Calculations on FePS4 in #111 with r2SCAN+rVV10 yield a largest local moment of 3.50 μ_B, a J_s of 0.00 T and an energy gain of the FM state over the most stable alternative spin configuration of -89 meV per magnetic atom.

With r2SCAN, we obtain for CrSiTe3 in #148 (remark: the magnetic order is undecided) a largest local moment of 3.22 μ_B, a J_s of 0.24 T and an energy gain of the FM state over the most stable alternative spin configuration of 1 meV per magnetic atom. In the lab, it shows an ordered moment of 2.86 μB (layered rhombohedral, single crystal, for Cr, 2 K, dc magnetization) and a saturation moment per atom of 0.56 μB (single crystal, 2 K, vibrating sample magnetometry).

Calculations on LiMnP in #129 with r2SCAN yield a largest local moment of 3.55 μ_B, a J_s of 0.00 T and an energy gain of the FM state over the most stable alternative spin configuration of -432 meV per magnetic atom.

Calculations on Ba2FeVO5 in #65 with r2SCAN+U yield a largest local moment of 3.33 μ_B, a J_s of 0.00 T and an energy gain of the FM state over the most stable alternative spin configuration of -35 meV per magnetic atom.

With r2SCAN, we obtain for quaternary Heusler MnCoNiAl a largest local moment of 3.34 μ_B, a J_s of 1.24 T, an absolute DOS spin polarization at E_F of 100 % and an energy gain of the FM state over the most stable alternative spin configuration of 149 meV per magnetic atom. Experiment gives MnCoNiAl (alloy, Pm-3m) a saturation moment per atom of 1.175 μB (5 K, magnetisation isotherm to 50 kOe).

Calculations on Cr5GaSi2 in #140 with r2SCAN (remark: the magnetic order is undecided) yield a largest local moment of 2.69 μ_B, a J_s of 0.14 T, an absolute DOS spin polarization at E_F of 20 % and an energy gain of the FM state over the most stable alternative spin configuration of -207 meV per magnetic atom.

Calculations on Pa3NbS4 in #221 with r2SCAN yield a largest local moment of 0.64 μ_B, a J_s of 0.10 T, an absolute DOS spin polarization at E_F of 18 % and an energy gain of the FM state over the most stable alternative spin configuration of 26 meV per magnetic atom.

With r2SCAN, we obtain for Sc2OsCl2 in #164 a largest local moment of 0.20 μ_B, a J_s of 0.09 T, an absolute DOS spin polarization at E_F of 40 % and an energy gain of the FM state over the most stable alternative spin configuration of 0.0 meV per magnetic atom.

Calculations on Cu(IO3)3 in #173 with r2SCAN+rVV10 yield a largest local moment of 1.04 μ_B, a J_s of 0.13 T and an energy gain of the FM state over the most stable alternative spin configuration of 3 meV per magnetic atom.

Calculations on Rb2FeTe2 in #72 with r2SCAN yield a largest local moment of 3.40 μ_B, a J_s of 0.00 T and an energy gain of the FM state over the most stable alternative spin configuration of -2 meV per magnetic atom.

With r2SCAN+U, we obtain for CuMn2F6 in #2 a largest local moment of 4.25 μ_B, a J_s of 0.41 T and an energy gain of the FM state over the most stable alternative spin configuration of -50 meV per magnetic atom.

Calculations on SrAg6O8 in #225 with r2SCANh yield a largest local moment of 0.05 μ_B and a J_s of 0.03 T.

With r2SCAN, we obtain for MnTa2N4 in #227 a largest local moment of 3.91 μ_B, a J_s of 0.00 T, an absolute DOS spin polarization at E_F of 0.0 % and an energy gain of the FM state over the most stable alternative spin configuration of -28 meV per magnetic atom.

Calculations on Na4FeO4 in #15 with r2SCANh yield a largest local moment of 2.98 μ_B, a J_s of 0.38 T and an energy gain of the FM state over the most stable alternative spin configuration of 2 meV per magnetic atom. In the lab, Na4FeO4 (P-1) shows an ordered moment of 3.36 μB (for Fe, give or take 0.12, at 2 K, by neutron diffraction, on a powder).

With r2SCAN, we obtain for RbO4 in #121 (remark: the magnetic order is undecided) a largest local moment of 0.22 μ_B, a J_s of 0.11 T, an absolute DOS spin polarization at E_F of 100 % and an energy gain of the FM state over the most stable alternative spin configuration of 0.0 meV per magnetic atom.

With r2SCAN+U, we obtain for V(BF4)F in #82 a largest local moment of 2.23 μ_B, a J_s of 0.00 T and an energy gain of the FM state over the most stable alternative spin configuration of -19 meV per magnetic atom.

Calculations on ordered USe0.5S0.5 in #166 with r2SCAN yield a largest local moment of 2.47 μ_B, a J_s of 0.00 T, an absolute DOS spin polarization at E_F of 0.0 % and an energy gain of the FM state over the most stable alternative spin configuration of -11 meV per magnetic atom.

Calculations on GdRhC6 in #191 with r2SCAN (remark: the magnetic order is undecided) yield a largest local moment of 7.03 μ_B, a J_s of 0.88 T, an absolute DOS spin polarization at E_F of 9 % and an energy gain of the FM state over the most stable alternative spin configuration of 1 meV per magnetic atom.

Calculations on rutile MoO2 in P42/mnm with r2SCAN+U yield a largest local moment of 1.24 μ_B, a J_s of 0.67 T, an absolute DOS spin polarization at E_F of 100 % and an energy gain of the FM state over the most stable alternative spin configuration of 54 meV per magnetic atom.

With r2SCAN+U, we obtain for NiFe2F6 in C2/m a largest local moment of 3.51 μ_B, a J_s of 0.00 T and an energy gain of the FM state over the most stable alternative spin configuration of -13.1 meV per magnetic atom.

With r2SCAN, we obtain for Ba4Fe4O9F2 in #5 a largest local moment of 3.66 μ_B, a J_s of 0.00 T and an energy gain of the FM state over the most stable alternative spin configuration of -345 meV per magnetic atom.

With r2SCAN+U, we obtain for FeO(OH) in #19 a largest local moment of 3.92 μ_B, a J_s of 0.00 T and an energy gain of the FM state over the most stable alternative spin configuration of -184 meV per magnetic atom. Experiment gives FeO(OH) (α (goethite), Pnma) an ordered moment of 4 μB (for Fe). Experiment gives FeO(OH) (α, goethite, Pnma) a saturation magnetisation of 0.0025 T (298 K, approximate, weak ferromagnetism of antiferromagnet).

With r2SCAN+U, we obtain for Sr2MnGaO5 in #123 a largest local moment of 3.10 μ_B, a J_s of 0.00 T and an energy gain of the FM state over the most stable alternative spin configuration of -55 meV per magnetic atom. In experiments on Sr2MnGaO5 (Ima2), the ordered moment is 3.16 μB (for Mn, neutron powder diffraction).

Calculations on cubic SrMnO3 with r2SCAN+U+rVV10 yield a largest local moment of 2.49 μ_B, a J_s of 0.00 T and an energy gain of the FM state over the most stable alternative spin configuration of -80 meV per magnetic atom. When it is measured, the ordered moment is 2.6 μB (for Mn, 77 K, neutron diffraction).

With HSE06, we obtain for Sr3Ni2O6 in R-3c a largest local moment of 1.70 μ_B, a J_s of 0.00 T and an energy gain of the FM state over the most stable alternative spin configuration of -1 meV per magnetic atom.

Calculations on KAgMn3Se4 in Cmm2 with r2SCAN+rVV10 yield a largest local moment of 4.04 μ_B, a J_s of 0.00 T and an energy gain of the FM state over the most stable alternative spin configuration of -354 meV per magnetic atom.

Calculations on MgMnRh2 in P4/mmm with r2SCAN yield a largest local moment of 3.79 μ_B, a J_s of 0.00 T, an absolute DOS spin polarization at E_F of 0.0 % and an energy gain of the FM state over the most stable alternative spin configuration of -145 meV per magnetic atom.

Calculations on Cr3AsS7 in #146 with r2SCAN yield a largest local moment of 2.78 μ_B, a J_s of 0.53 T and an energy gain of the FM state over the most stable alternative spin configuration of 53.7 meV per magnetic atom.

With r2SCAN, we obtain for ScTi4S4 in Cm (remark: the magnetic order is undecided) a largest local moment of 0.54 μ_B, a J_s of 0.07 T, an absolute DOS spin polarization at E_F of 6 % and an energy gain of the FM state over the most stable alternative spin configuration of 3 meV per magnetic atom.

Calculations on NaCr3O6 in C2/c with PBE yield a largest local moment of 2.24 μ_B, a J_s of 0.00 T and an energy gain of the FM state over the most stable alternative spin configuration of -13 meV per magnetic atom.

With r2SCAN, we obtain for Ru2FeGa in P4/mmm a largest local moment of 3.17 μ_B, a J_s of 0.00 T, an absolute DOS spin polarization at E_F of 0.0 % and an energy gain of the FM state over the most stable alternative spin configuration of -32 meV per magnetic atom.

Calculations on Mn2O3 in #148 with r2SCAN+rVV10 yield a largest local moment of 3.89 μ_B, a J_s of 0.00 T and an energy gain of the FM state over the most stable alternative spin configuration of -86 meV per magnetic atom. Experimentally, Mn2O3 (Pbca) has an ordered moment of 3.3 μB (for Mn, 2 K, neutron powder diffraction).